{"formula": "Zr2PbGeS6Se2", "sg": "Cm", "case": "at 6 GPa", "xc": "rVV10", "remark": "without LO-TO splitting", "highest-frequency Γ mode without LO–TO splitting [cm⁻¹]": 494}
{"formula": "Rb4TlBr5", "sg": "I4", "xc": "HSE12s", "bulk modulus [GPa]": 14}
{"formula": "As1 B2 P1", "sg": "Pmc2_1, no. 26", "xc": "GFN1-xTB (tight binding)", "calculated bandgap energy [eV]": 2.30}
{"formula": "ScTlTe3", "sg": "Cmc21", "xc": "SOGGA11", "remark": "doubtful: it includes the strain energy of another functional's geometry", "heat of formation [eV atom⁻¹]": -0.68}
{"formula": "S1 Se7 Sn1 Zr3", "sg": "P3m1, no. 156", "xc": "r2SCAN+D3(BJ)", "heat of formation [eV atom⁻¹]": -1.33}
{"formula": "Al1 As3 B3 Sb1", "sg": "Pm, no. 6", "xc": "hybrid DFT (HSE06)", "average volume per atom [Å³ per atom]": 16.8}
{"formula": "ScIn3Ga2N6", "sg": "P3m1", "xc": "MACE-MPA-0+D3(BJ) (machine-learned potential)", "bulk modulus [GPa]": 127}
{"formula": "Be1 Hg1 Te3 Zn1", "sg": "Cc, no. 9", "xc": "hybrid DFT (HSE06)", "lowest Γ-point phonon frequency excluding acoustic modes (imaginary reported as negative) [cm⁻¹]": 34.33}
{"formula": "Cu1 Hf1 Ni2", "sg": "I4/mmm, no. 139", "xc": "DFT (PBEsol)", "mean density of states in a window of roughly ±0.2 eV centred on EF [states/eV per atom]": 0.387, "mean Fermi speed [10⁵ m/s]": 4.721, "shear modulus (VRH average) [GPa]": 76.36, "E_VRH [GPa]": 201.4, "elastic modulus C11 [GPa]": 249.9, "elastic modulus C12 [GPa]": 158.0}
{"formula": "chlorofluoromethane", "sg": "P2_1, no. 4", "case": "under an applied pressure of 2 GPa", "xc": "HSE06+D3", "remark": "without LO-TO splitting", "highest-frequency Γ mode without LO–TO splitting [cm⁻¹]": 3238}
{"formula": "Ba8 Ni3 Pt1", "sg": "R-3m, no. 166", "xc": "DFT (PBEsol)", "elastic modulus C33 [GPa]": 15.93, "elastic modulus C44 [GPa]": 4.79, "highest zone-center phonon frequency of the computed cell [cm⁻¹]": 115.5, "Ba2Pt–Ba2Ni mixing energy (R-3m endmembers as reference) [meV per atom]": 2.958, "polycrystalline Poisson's ratio ν (Hill average)": 0.287, "vL (polycrystal) [km s⁻¹]": 2.141}
{"formula": "hexagonal zinc telluride", "sg": "P6_3mc, no. 186", "xc": "DFT (PBEsol)", "directionally averaged lattice thermal conductivity κL at 300 K [W/m-K]": 17.31, "phonon thermal conductivity κph in the plane normal to c at 300 K [W/m-K]": 17.18, "lattice thermal conductivity parallel to c (300 K) [W/m-K]": 17.55, "mean κ_lat of the monoisotopic crystal at T = 300 K [W/m-K]": 17.95, "measured": "ZnTe (F-43m): thermal conductivity = 0.18 W/(cm K) (300 K, lattice part), thermal conductivity = 18 W/(m K) (300 K); ZnTe (cubic, F-43m): thermal conductivity = 0.18 W/(cm K), or 18 W/(m K) (300 K)"}
{"formula": "Mo1 Ni1 O3", "sg": "R-3, no. 148", "case": "+2% equibiaxial strain in (0001), other strain components zero", "xc": "r2SCAN+rVV10", "mean density of states in a window of roughly ±0.2 eV centred on EF [states/eV per atom]": 0.347, "spin polarization around the Fermi energy [%]": 63.48, "maximum atom-resolved spin moment [μ_B]": 1.511, "strain energy Es [meV per atom]": 11.44, "direction-averaged in-plane stress σip (positive for tension) [GPa]": 8.476}
{"formula": "Al2 B1 Ga1 N4", "sg": "I-4, no. 82", "case": "under an applied pressure of 9 GPa", "xc": "PET-OMat-S (machine-learned potential)", "average volume per atom [Å³ per atom]": 9.2}
{"formula": "magnesium nitride", "sg": "R-3c, no. 167", "case": "under an applied pressure of 4 GPa", "xc": "MS2", "calculated direct band gap [eV]": 1.642, "measured": "Mg3N2 (Ia-3) at ambient pressure: band gap = 2.8 eV"}
{"formula": "Al2 Ni1 Rh1", "sg": "P3m1, no. 156", "xc": "DFT (PBEsol)", "direction-averaged ρλ [10⁻¹⁶ Ω m²]": 9.617, "ρλ figure of merit for basal-plane transport [10⁻¹⁶ Ω m²]": 7.656, "ρ0λ along c [10⁻¹⁶ Ω m²]": 19.72, "polycrystalline Poisson's ratio ν (Hill average)": 0.315, "vL (polycrystal) [km s⁻¹]": 5.957, "vt (polycrystal) [km s⁻¹]": 3.098}
{"formula": "tungsten dioxide", "sg": "Fm-3m, no. 225", "case": "under an applied pressure of 15 GPa", "xc": "DFT (LDA)", "average volume per atom [Å³ per atom]": 9.1, "measured": "WO2 (P21/c) at ambient pressure: volume = 11.09 Å³/atom (diffraction)"}
{"formula": "Au1 Cl2 Cs4 H1", "sg": "P2/m, no. 10", "case": "+1.5% [010] uniaxial strain", "xc": "DFT (PBEsol)", "strain energy Es [meV per atom]": 0.309, "uniaxial normal stress (compression negative) [GPa]": 0.165}
{"formula": "Ga2 In1 P2 Sb1", "sg": "Cm, no. 8", "xc": "DFT (PBEsol)", "average volume per atom [Å³ per atom]": 24.6}
{"formula": "I2 Se1 Sn3 Te1", "sg": "Cm, no. 8", "xc": "DFT (LDA)", "remark": "doubtful", "mh* (harmonic average over directions) [mₑ]": 0.102}
{"formula": "Br1 Er1 S1", "sg": "Pmmn, no. 59", "xc": "HSE06+D3(BJ)", "remark": "doubtful", "conduction-band effective mass [mₑ]": 4.22}
{"formula": "Ge2 La1 Mg1 Pd2", "sg": "P-3m1, no. 164", "xc": "DFT (PBEsol)", "average volume per atom [Å³ per atom]": 19.0}
{"formula": "B1 In2 P3", "sg": "I-4m2, no. 119", "case": "+1.5% [001] uniaxial strain", "xc": "DFT (r2SCAN)", "average transverse strain [%]": -0.503}
{"formula": "NbVPd2", "sg": "P4/mmm", "xc": "MACE-MPA-0 (machine-learned potential)", "elastic modulus C44 [GPa]": 105.5, "polycrystalline Poisson's ratio ν (Hill average)": 0.323}